Formula; Space group; Theory; Result; experimental value
BaPb2WO6; R-3; HSEsol; "computed smallest direct gap 3.47 eV; crystal density 8.71 g/cm3; formation energy with respect to competing phases 132 meV/atom"; -
Li7O2N; R3m; DFT-HSE06; "computed smallest direct gap 1.38 eV; crystal density 1.72 g/cm3; formation energy with respect to competing phases 110 meV/atom"; -
CsLiGeF6; Imma; DFT-HSE06; computed smallest direct gap 5.83 eV; -
post-perovskite MgGeO3; Cmcm; DFT-HSE06; computed smallest direct gap 4.75 eV; MgGeO3 (Pbca): optical gap 5.68 eV (polycrystal, 295 K, diffuse reflectance)
Hg3AsS4Cl; R3m; DFT-HSE06; "computed smallest direct gap 2.54 eV; computed electronic band gap Eg with SOC included 2.54 eV"; Hg3AsS4Cl (P63mc): band gap 2.41 eV (optical absorption)
PbTiO3; R-3; DFT-HSE06; computed smallest direct gap 3.58 eV; -
SbOF; Pca21; DFT-HSE06; computed smallest direct gap 4.61 eV; -
Tl2PtS2; Pbam; r2SCANh; "computed smallest direct gap 1.36 eV; crystal density 9.12 g/cm3"; -
BiXeBr3; Cmc2_1; DFT-HSE06; computed smallest direct gap 2.53 eV; -
Cs3Au3P2; Cmce; DFT-HSE06; computed smallest direct gap 1.81 eV; -
KAs2Te; Pnma; r2SCAN+rVV10; computed smallest direct gap 1.07 eV; -
Na5Co7F24; P-1; r2SCAN+U; computed smallest direct gap 0.49 eV; -
Tl2BaCr2O8; R-3m; DFT-HSE06; computed smallest direct gap 3.38 eV; -
Na2PtS2; Cmc21; r2SCANh; "computed smallest direct gap 2.65 eV; crystal density 5.09 g/cm3; formation energy with respect to competing phases -35 meV/atom"; -
LiBaTaSe4; I222; r2SCANh; "computed smallest direct gap 2.59 eV; crystal density 5.00 g/cm3"; -
BaZr(BO3)2; P6_3/m; r2SCAN+rVV10; computed smallest direct gap 4.81 eV; -
SrHfO3; Pnma; DFT-r2SCAN; computed smallest direct gap 4.78 eV; SrHfO3 (Pnma): band gap 6.1 eV (film, spectroscopic ellipsometry)
Bi2SiO5; Cmc21; DFT-HSE06; computed smallest direct gap 4.02 eV; -
Hf2O(BO3)2; Immm; DFT-PBE; computed smallest direct gap 3.08 eV; -
Tl3Fe2Cl9; P-3m1; r2SCAN+U+rVV10; computed smallest direct gap 2.15 eV; -
Cs5AuSn4; P-4m2; DFT-HSE06; computed smallest direct gap 0.69 eV; -
CsAgCl2; I4/mcm; DFT-HSE06; computed smallest direct gap 3.76 eV; -
La2CeO5; R-3m; DFT-HSE06; computed smallest direct gap 3.62 eV; -
RbLuHfO4; R3m; HSEsol; "computed smallest direct gap 5.53 eV; computed electronic band gap Eg with SOC included 5.44 eV; crystal density 8.61 g/cm3; formation energy with respect to competing phases 87 meV/atom"; -